Simulation summary

W4Ru2CoCu [Amm2] / TM / electronic DOS in a window of about ±0.2 eV centered on the Fermi energy 0.682 states/eV per atom
Nb [Fd-3m] / DFT (LDA) / electronic DOS in a window of about ±0.2 eV centered on the Fermi energy 0.951 states/eV per atom / isotropic shear modulus μ (Hill approximation) 48.49 GPa / Young's modulus E in the Hill approximation 134.0 GPa / energy relative to bcc 190.4 meV per atom / polycrystalline Poisson's ratio ν (Hill average) 0.382 / longitudinal wave velocity of the polycrystalline aggregate 5.411 km/s; vs measured: Nb (Im-3m): shear modulus 37 GPa, Poisson's ratio 0.38, longitudinal speed of sound 4.92 km/s (polycrystal, 293 K); Nb (bcc, Im-3m): Young's modulus 103 GPa (298 K)
AuSi4 [Ccce] / WC (remark: doubtful: the k-mesh, or the interpolation on it, may be too coarse) / electronic DOS in a window of about ±0.2 eV centered on the Fermi energy 0.402 states/eV per atom
cubic perovskite LaFeO3 / DFT (r2SCAN) / electronic DOS in a window of about ±0.2 eV centered on the Fermi energy 0.300 states/eV per atom / spin polarisation near the Fermi level -34.38 % / highest spin magnetic moment among all atomic sites 3.720 Bohr magnetons; vs measured: LaFeO3 (orthorhombic perovskite, Pnma): ordered moment 4.6 μB (for Fe)
Sc2CrCo3 [R-3m] / DFT (LDA) / electronic DOS in a window of about ±0.2 eV centered on the Fermi energy 0.831 states/eV per atom
MgCo4Zn3 [P4/mmm] / DFT (r2SCAN) / electronic DOS in a window of about ±0.2 eV centered on the Fermi energy 0.690 states/eV per atom / spin polarisation near the Fermi level -58.58 % / highest spin magnetic moment among all atomic sites 1.726 Bohr magnetons
Hf2ZrGe2 [P4/mbm] / SG4 / electronic DOS in a window of about ±0.2 eV centered on the Fermi energy 0.714 states/eV per atom
Pt3AuZn4 [P4/mmm] / BEEF-vdW / electronic DOS in a window of about ±0.2 eV centered on the Fermi energy 0.247 states/eV per atom
TiAl2 [Cmmm], +2.25% biaxial strain in the (100) plane, other dimensions held / hybrid DFT (HSE06) / electronic DOS in a window of about ±0.2 eV centered on the Fermi energy 0.311 states/eV per atom / strain energy 13.30 meV per atom / average in-plane stress (σ_xx + σ_yy)/2 (tensile > 0) 5.773 GPa
Heusler MnCo2Si [Fm-3m], -2.4% biaxial strain in the (001) plane / DFT (r2SCAN) / electronic DOS in a window of about ±0.2 eV centered on the Fermi energy 0.272 states/eV per atom / mean Fermi speed 5.766 10⁵ m/s / spin polarisation near the Fermi level 99.50 % / highest spin magnetic moment among all atomic sites 3.118 Bohr magnetons / strain energy 14.38 meV per atom / average in-plane stress (σ_xx + σ_yy)/2 (tensile > 0) -8.731 GPa; vs measured: unstrained MnCo2Si (L21, Fm-3m): ordered moment 3.6 μB (for Mn)
Ru3PtAl4 [R-3m], +1.5% biaxial strain in the (0001) plane / DFT-PBEsol (remark: doubtful: the average over energy may be far from the value at the Fermi level itself, and can even change the other way) / electronic DOS in a window of about ±0.2 eV centered on the Fermi energy 0.415 states/eV per atom
Zr3ReAl3Si2 [P-62m] / DFT (r2SCAN) / electronic DOS in a window of about ±0.2 eV centered on the Fermi energy 0.508 states/eV per atom / isotropic shear modulus μ (Hill approximation) 87.79 GPa / Young's modulus E in the Hill approximation 217.5 GPa / C11 236.6 GPa / C12 73.13 GPa / C13 94.67 GPa